Q: What does r²SCAN give for a two-dimensional crystal of LaYGeI2 (biaxially strained in plane by +1.5%)?
A: The calculated energy band gap is 0.70 eV.

Q: What does HSE06@PBE give for W2MoO9 [Cmmm, orthorhombic] ((010) in-plane biaxial strain of -1%)?
A: The calculated energy band gap is 1.85 eV.

Task: estimate the HSE06 result for lutetium orthotantalate [Cmmm, orthorhombic].
Answer: calculated energy band gap 4.25 eV

Task: estimate the LDA result for Hf2Zr3N5 [R-3m] (+1% uniaxial strain along [010]).
Answer: calculated energy band gap 0.00 eV

Q: What does revPBE+D3(BJ) give for CuPt-type InGaP2 (+1.5% uniaxial strain parallel to [0001])?
A: The calculated energy band gap is 0.82 eV.
Experiment gives unstrained InGaP2 (CuPt-ordered, R3m) a band gap of 1.8 eV (298 K, approximate, spontaneously ordered sample).

Task: estimate the PBEsol result for ZrTiSi2 [P21/m, monoclinic] ((010) in-plane biaxial strain of +1%).
Answer: calculated energy band gap 0.00 eV

Task: estimate the rVV10 result for WMo3Se4Te4 [Imm2, orthorhombic] ((010) in-plane biaxial strain of +0.75%).
Answer: calculated energy band gap 0.65 eV

Task: estimate the HSE06@PBE result for YInGa2O6 [P-3m1, trigonal] ((0001) in-plane biaxial strain of +3%).
Answer: calculated energy band gap 3.29 eV

Task: estimate the GW (G0W0 from PBE) result for ScInAlN3 [P3m1, trigonal].
Answer: calculated energy band gap 2.92 eV

Q: What does PBEsol give for K2TaSbO6 [P4/mmm, tetragonal] (+3% uniaxial strain parallel to [110])?
A: The calculated energy band gap is 0.41 eV.

Task: estimate the GLLB-SC result for 8H-SiC [P63mc] (-0.5% uniaxial strain along [1-100]).
Answer: calculated energy band gap 2.96 eV
In the lab, unstrained SiC (8H, P63mc) shows a band gap of 2.86 eV (indirect, exciton gap).

Q: What does PBEsol give for Na2MgSn [P63/mmc, hexagonal] (+1% uniaxial strain parallel to [0001])?
A: The calculated energy band gap is 0.00 eV.

Task: estimate the HSE06@PBE result for β-trisilicon tetranitride [P63/m, hexagonal] (P63 starting geometry).
Answer: calculated energy band gap 5.71 eV
Experimentally, Si3N4 (Fd-3m) has a band gap of 4.85 eV (powder, soft X-ray emission and absorption).

Task: estimate the LDA result for TaW [R-3m, rhombohedral].
Answer: calculated energy band gap 0.00 eV

Task: estimate the PBE0@PBE result for Ge3Si7 [Cm, monoclinic] ((100) in-plane biaxial strain of -2%).
Answer: calculated energy band gap 1.45 eV
Experiment gives Si0.7Ge0.3 (alloy, amorphous) an optical gap of 1.55 eV (film, hydrogenated (a-Si1-xGex:H), glow discharge).

Task: estimate the PBEsol result for PbCuOS [Pmmm, orthorhombic].
Answer: calculated energy band gap 0.00 eV

Task: estimate the PBE result for VNbO4 [P21] (no spin).
Answer: calculated energy band gap 0.00 eV

Q: What does PBEsol give for InGa4Sb5 [R3m, rhombohedral] ([0001] axis strained by -1.5%, remaining dimensions unchanged)?
A: The calculated energy band gap is 0.00 eV.

Q: What does PBE give for Ba2RuTaO6 [P4/mmm, tetragonal] ((001) in-plane biaxial strain of +3.6%)?
A: The calculated energy band gap is 0.00 eV.

Task: estimate the PBE result for SnSi2O6 [C2, monoclinic] (-2.4% biaxial strain parallel to (001), zero out-of-plane strain).
Answer: calculated energy band gap 3.32 eV

Task: estimate the HSE06 result for hafnium zirconate [Pc, monoclinic] (at p = 7.5 GPa).
Answer: calculated energy band gap 5.80 eV

Q: What does SCAN give for InB7N8 [Cmm2, orthorhombic] (at p = 8 GPa)?
A: The calculated energy band gap is 2.73 eV.

Task: estimate the HSE06@PBE result for 2H-tungsten(IV) selenide [P63/mmc, hexagonal].
Answer: calculated energy band gap 1.43 eV
Experimentally, it has a band gap of 1.2 eV (indirect).

Q: What does PBE0 give for Zn4GeBr4 [P-43m, cubic]?
A: The calculated energy band gap is 1.78 eV.

Task: estimate the PBE+D3(BJ) result for Bi2SSeTe [R3m, rhombohedral] ((0001) in-plane biaxial strain of -0.5%).
Answer: calculated energy band gap 0.24 eV

Task: estimate the PBE result for PdCo3 [Fm-3m, cubic].
Answer: calculated energy band gap 0.00 eV

Task: estimate the HSE06@PBE result for AlBN2 [P-6m2, hexagonal].
Answer: calculated energy band gap 3.81 eV

Q: What does PBEsol0 give for LiC [Immm, orthorhombic] (+3% uniaxial strain parallel to [001])?
A: The calculated energy band gap is 5.21 eV.

Q: What does PBE give for In4B3P7 [R3m, rhombohedral]?
A: The calculated energy band gap is 0.00 eV.

Q: What does rSCAN give for MoGeSi [Fdd2, orthorhombic]?
A: The calculated energy band gap is 0.00 eV.

Task: estimate the PBEsol result for TaNb3As2N2 [Pmm2, orthorhombic].
Answer: calculated energy band gap 0.00 eV

Task: estimate the HSE06@PBE result for Fe2P-type barium dichloride.
Answer: calculated energy band gap 5.89 eV